DFT results

alpha-BiB3O6 (C2, no. 5), Sn(B) (3-fold site), 1 in 12 / DFT-PBEsol / cell spin magnetic moment: 1 μ_B / max. atomic spin moment ms: 0.094 μ_B
rhombohedral MgZnSn2O6 (R3, no. 146), V(Sn)^× (site 1 of 2), 40-atom cell, from the pure elements / DFT-r2SCAN / E_f: 10.66 eV
trigonal InGa3S4 (P3m1, no. 156), As(S) (site 2 of 4), 1 in 16 / PBE+D3(BJ) (remark: doubtful) / cell spin magnetic moment: 0.372 μ_B / max. atomic spin moment ms: 0.088 μ_B
rhombohedral NaLiTa2O6 (R3, no. 146) / MACE-MPA-0+D3(BJ) (machine-learned potential) / mean atomic volume: 11.4 A^3/atom
orthorhombic Ni3AgCu2Sn2 (Cmmm, no. 65), Sn(Cu)^× (next to 8 Ni and 4 Sn), 32-atom cell / DFT-PBE / DOS near EF (about ±0.4 eV): 0.495 states/eV per atom
Ba2SrCaNb4O12 (I4/mmm) / DFT-r2SCAN / DOS near EF (about ±0.4 eV): 0.247 states/eV per atom / formation energy referenced to the P4/mmm phases of BaSrNb2O6 and BaCaNb2O6: 0.583 meV/atom
stannite Cu2CdSnS4 (I-42m), neutral Cd-on-S antisite, 32-atom cell, from the pure elements / MACE-MPA-0 (machine-learned potential) / E_f: 1.67 eV
orthorhombic HfSiO4 (Cmmm, no. 65), O(i)^×, 24-atom cell / RPBE / calculated largest energy gap near the Fermi level: 2.214 eV / calculated HOMO-LUMO energy gap ΔEHL: 2.214 eV [measured: undoped HfSiO4 (amorphous): band gap 6.0 eV]
monoclinic In2Ga4P3As3 (Cm, no. 8) / DFT-PBEsol / mean atomic volume: 23.3 A^3/atom
triclinic Bi2VSbO8 (P-1, no. 2) / DFT-PBE (remark: doubtful) / E_form: -1.54 eV per atom
orthorhombic ThSb2 (Cmme, no. 67), Pb(Sb) (5-fold site), under +1.5% of biaxial strain in the (110) plane, 1 in 16 / DFT-PBEsol / cell parameter a: 6.148 Å / b-axis lattice constant: 6.267 Å / c-axis length: 9.134 Å / mean dopant-site bond length (CN = 5): 3.274 Å / change in average atomic volume: 0.205 %
monoclinic Sc5GaN6 (C2/m, no. 12) / DFT-r2SCAN (remark: doubtful: it includes the strain energy of another functional's geometry) / E_form: -1.84 eV per atom
orthorhombic Ga2NAs(100) surface (Pmn2_1, no. 31), 5.4 Å film / DFT-r2SCAN / average nearest-neighbour interatomic distance: 2.042 Å / slab thickness between the outermost nuclei: 4.546 Å / minimum nearest-neighbour distance: 1.873 Å
monoclinic ZrTiH4 (C2/m, no. 12) / DFT-r2SCAN / cell parameter a: 5.487 Å / b-axis lattice constant: 3.373 Å / c-axis length: 5.484 Å
tetragonal MgZnSi2As4 (I-4, no. 82) / mBJ / calculated largest energy gap near the Fermi level: 1.864 eV / calculated HOMO-LUMO energy gap ΔEHL: 1.864 eV
monoclinic Sn3GeSe8 (P2/m, no. 10), 2D slab, 1 layer / revPBE+D3(BJ) (remark: doubtful: it includes the strain energy of another functional's geometry) / E_form: -0.18 eV per atom
BAs (P63/mmc), sheet, 2 layers / DFT (LDA) (remark: doubtful: the reference from which the result counts may be unsound) / energy of cleavage: 0.15 J m-2
monoclinic TaNbC2(010) surface (C2/m, no. 12), 6.3 Å film / DFT-r2SCAN / γ_surf: 3.32 J m-2
orthorhombic Nb2WMo3(010) surface (Cmm2, no. 35), 4.5 Å film / DFT-PBE (remark: doubtful: it includes the strain energy of another functional's geometry) / γ_surf: 2.58 J m-2
ilmenite-type ZnSnO3(0001) surface, 14.0 Å film / PBE+D3 / E_vac − E_CBM: 4.78 eV
hexagonal Ni2SbAs(11-20) surface (P-6m2, no. 187), 7.5 Å film / DFT-PBEsol / average nearest-neighbour interatomic distance: 2.388 Å / slab thickness between the outermost nuclei: 5.994 Å / minimum nearest-neighbour distance: 2.315 Å
tetragonal Ru2ZnSi (P4/mmm, no. 123), Fe(Ru), 12.5% Fe / DFT-PBEsol (remark: doubtful: the cell, or its vacuum, may be too small for this result) / mean dopant-site bond length (CN = 13): 2.678 Å
orthorhombic BaSn(001) surface (Cmcm, no. 63), 9.4 Å film / DFT-PBEsol (remark: doubtful: it includes the strain energy of another functional's geometry) / γ_surf: 0.61 J m-2
MgCdGa4O8 (R3m) / DFT-PBEsol / mean atomic volume: 10.9 A^3/atom
wurtzite-derived MgGeN2(100) surface, 13.8 Å film / r²SCAN+D3(BJ)-ATM / calculated min. direct gap: 1.869 eV [measured: MgGeN2 (Pna21): band gap 4.28 eV (film, optical transmittance)]
orthorhombic SnGe7 (Pmm2, no. 25), Sb(Sn), 1 in 4 / DFT-PBEsol (remark: doubtful: it includes the strain energy of another functional's geometry) / energy of substitution: 0.60 eV
tetragonal ScHfCu2(110) surface (P4/mmm, no. 123), 6.8 Å film / DFT-r2SCAN / work function Φ: 3.81 eV
wurtzite MgSe(10-10) surface (P6_3mc, no. 186), 18.3 Å film / RPBE+D3 (remark: doubtful: it includes the strain energy of another functional's geometry) / γ_surf: 0.59 J m-2
rhombohedral InAlAsSb(11-20) surface (R3m, no. 160), 8.8 Å film / DFT-PBE / calculated VBM–CBM gap: 0.93 eV
tetragonal CaMgF4 (P4/mmm, no. 123) / AM05 / calculated VBM–CBM gap: 6.37 eV
WMo2S6 (Cm), sheet, 2 layers / HSE06@PBE / calculated min. direct gap: 2.199 eV
CaGa2As2 (R-3m), Ge substituting for Ga, 1 in 14 / DFT (LDA) (remark: doubtful) / cell spin magnetic moment: 0.141 μ_B / max. atomic spin moment ms: 0.016 μ_B